| Crystal | Symmetry | System | Theory | Volume [Å3/atom] | lab value |
|---|---|---|---|---|---|
| orthorhombic Au2CuLa4Ge | Pmm2, orthorhombic | - | HSE06 | 27.4 | - |
| K2NiF4-type ZrBa2O4 | - | under an applied pressure of 6 GPa | SOGGA | 15.7 | ZrBa2O4 (I4/mmm) at ambient pressure: volume = 17.16 Å³/atom (diffraction) |